{"compound": "In3MgAsSe4", "space_group": "R3m", "method": "r2SCAN+rVV10", "volume [Å³ per atom]": 30.2}
{"compound": "ordered In0.2Ga0.8N", "space_group": "R3m", "system": "temperature: 300", "experiment": "In0.2Ga0.8N (alloy, P63mc): thermal conductivity 4.7 W/(m K) (film, doped, 125 nm, along c, 295 K, time-domain thermoreflectance)", "method": "Boltzmann equation in PET-MAD, on a structure that the potential relaxed and DFT didn't", "share of the lattice thermal conductivity that is tunnelling between modes at 300 K by the Boltzmann equation in a learned potential [%]": 0.00, "share of the heat-carrying phonons' scattering that is by four-phonon collisions at 300 K by the Boltzmann equation in a learned potential [%]": 6.0, "free path beyond which half of the heat is carried at 300 K by the Boltzmann equation in a learned potential [nm]": 141.2, "lattice thermal conductivity along a at 300 K by the Boltzmann equation in a learned potential [W/(m K)]": 98.31, "lattice thermal conductivity along b at 300 K by the Boltzmann equation in a learned potential [W/(m K)]": 98.31, "lattice thermal conductivity along c at 300 K by the Boltzmann equation in a learned potential [W/(m K)]": 44.98}
{"compound": "CF4", "space_group": "I-43m", "method": "hybrid DFT (HSE06)", "theoretical least direct gap [eV]": 11.88}
{"compound": "L12 Pd3Mn", "method": "DFT (r2SCAN)", "density [g/cm³]": 10.44, "energy above competing phases [meV/atom]": -1, "cohesive energy [eV/atom]": 4.24, "states at Fermi level [per eV per atom]": 0.79}